formula, symmetry, system, theory, remark, result, measured
trigonal Ag2Cu, No. 156, -, r²SCAN, -, a 2.826 Å; c lattice constant 20.15 Å, -
ordered Hf0.5Ti0.5S2, -, "Ta_Hf center in a sheet, substitution level 1/6", PET-OMat-S (machine-learned potential), -, substitution energy E_sub 1.5 eV, -
double perovskite lanthanum zinc titanate, -, -, LDA, -, calculated largest energy gap near the Fermi level 2.989 eV; calculated energy gap between occupied and unoccupied states 2.989 eV, "band gap = 3.9 eV (powder, diffuse reflectance)"
trigonal HfNb2VN4, No. 156, -, PET-OMat-S (machine-learned potential), without LO-TO splitting, top zone-centre optical mode 651 cm^-1, -
hexagonal Au3Cu3Ga, No. 176, -, PET-OMat-S (machine-learned potential), -, Hill shear modulus 20.92 GPa; polycrystalline Young's modulus (Hill) 59.55 GPa; single-crystal elastic constant C11 159.2 GPa; single-crystal elastic constant C12 123.3 GPa; single-crystal elastic constant C13 103.3 GPa; single-crystal elastic constant C33 181.7 GPa, -
ZrWMoN2, Cc, -, HSE06, doubtful: it includes the strain energy of another functional's geometry, ΔEf -0.7 eV/atom, -
Sc6Zr2Ag, -, "(10-10)-cut slab, ca. 15 Å thick, in the ordered crystal's own setting, outermost Sc sites occupied by Lu", r²SCAN, -, calculated band-gap energy 0.0 eV, -
IrNi3B2, -, "(100)-cut slab, thickness ≈ 11 Å, indexed as {111} in the underlying cubic cell, Pd substituted for the outermost Ir", EV93, -, density of states within about 0.2 eV of the Fermi energy 0.418 states/eV per atom, -